DFT results

[PET-OMat-S (machine-learned potential)] TaMoSiC3 (space group P3m1): lowest optical phonon at the zone centre (negative if imaginary) = 68.58 cm⁻¹
[r2SCAN+D3(BJ)] monteponite (cadmium oxide): volume = 12.9 Å³/atom; vs lab value: volume = 12.94 Å³/atom (diffraction)
[r2SCAN meta-GGA] chalcopyrite copper aluminum disulfide (space group I-42d), +2% axial strain in the [001] direction: mean transverse strain = -0.766 %
[r2SCAN meta-GGA] trigonal BaFeSO6 (space group P312) (remark: doubtful): mean electron mass = 3.35 m_e
[vdW-DF-cx] HfAl5 (space group Cmmm), +2% uniaxial strain along [001]: volume = 16.9 Å³/atom
[DFT-LDA] rhombohedral NaScTiPbO6 (space group R3): volume = 11.5 Å³/atom
[DFT (PBEsol)] B3PAsSb (space group Cm) (remark: doubtful): mean electronic relative permittivity = 10.56, mean lattice thermal conductivity at 300 K = 153.1 W/(m K), mean lattice thermal conductivity at 300 K with a single isotope of each element = 175.3 W/(m K), long-wavelength refractive index (mean over directions) = 3.250
[PET-OMat-S (machine-learned potential)] tetragonal NbCu3 (space group P4/nmm): shear modulus (Hill average) = 40.60 GPa, Young's modulus (Hill average) = 111.5 GPa, elastic constant C11 = 201.3 GPa, elastic constant C12 = 115.5 GPa, elastic constant C13 = 132.5 GPa, elastic constant C33 = 163.9 GPa
[r2SCAN+rVV10] orthorhombic Co3Ga2B2 (space group Cmmm), using the Co3Al2B2 cell parameters: density of states within about 0.2 eV of the Fermi level = 0.605 states/eV per atom
[PET-OMAD-S (machine-learned potential)] cubic HfGe (space group Fm-3m): shear modulus (Hill average) = 60.73 GPa, Young's modulus (Hill average) = 156.2 GPa, elastic constant C11 = 306.1 GPa, elastic constant C12 = 29.07 GPa, elastic constant C44 = 32.35 GPa, highest zone-centre vibration of the computed cell = 230.9 cm⁻¹
[PET-OMat-S (machine-learned potential)] BaPt2In (space group R-3m): volume = 26.4 Å³/atom
[PET-OMAD-S (machine-learned potential)] zinc-blende GaSb (space group F-43m), at 4 GPa: shear modulus (Hill average) = 25.92 GPa, Young's modulus (Hill average) = 68.87 GPa, elastic constant C11 = 88.46 GPa, elastic constant C12 = 56.25 GPa, elastic constant C44 = 35.65 GPa, Poisson's ratio (Hill average) = 0.329; vs lab value: GaSb (F-43m) at ambient pressure: C44 = 43.16 GPa (298 K, ultrasonic wave velocities); GaSb (cubic, F-43m) at ambient pressure: C11 = 88.4 GPa (single crystal), C12 = 40.3 GPa; GaSb (zincblende, F-43m) at ambient pressure: shear modulus = 35.4 GPa (isotropic polycrystal average), Young's modulus = 88 GPa (isotropic polycrystal average), Poisson's ratio = 0.31
[DFT (PBEsol)] monoclinic InGa3P2Sb2 (space group Pm), -4.5% [100] uniaxial strain, lateral dimensions fixed: density of states within about 0.2 eV of the Fermi level = 0.078 states/eV per atom, energy relative to the unstrained cell = 21.51 meV/atom, uniaxial stress, positive in tension = -6.190 GPa
[HSE06 hybrid DFT] cubic TiRuNiAl (space group F-43m), using the TiRuRhAl cell parameters: calculated band gap = 0.00 eV
[PET-OMat-S+D3(BJ) (machine-learned potential)] rhombohedral Tl2Ga2Se3Te (space group R3m): volume = 28.8 Å³/atom
[MGGAC] trigonal Ba3As6N8O6 (space group P-3): mean electron mass = 0.43 m_e
[DFT (PBEsol)] monoclinic Ag2CdGeSeTe3 (space group Cm), -1% axial strain in the [100] direction: volume = 29.6 Å³/atom
[AM05] rhombohedral Cu2Si (space group R-3m): volume = 12.7 Å³/atom
[mBEEF] orthorhombic Pd4Ni (space group Immm), using the Rh4Ni cell parameters: calculated band gap = 0.00 eV
[r2SCAN+SOC] monoclinic RbNaIn2Br4 (space group P2/m): volume = 35.6 Å³/atom
[DFT (PBEsol)] tetragonal HfTa2Nb3C6 (space group P4/mmm): energy of formation = -0.72 eV/atom
[DFT (PBEsol)] trigonal Co2GaGe2 (space group P-3m1): bulk modulus = 156 GPa
[PET-OMat-S (machine-learned potential)] tetragonal TaPt (space group P4/mmm): volume = 16.4 Å³/atom
[DFT (PBEsol)] hexagonal Mg2ZnO3 (space group P-6m2), -1% biaxial strain parallel to (0001): energy relative to the unstrained cell = 1.952 meV/atom, mean in-plane stress, positive in tension = -2.679 GPa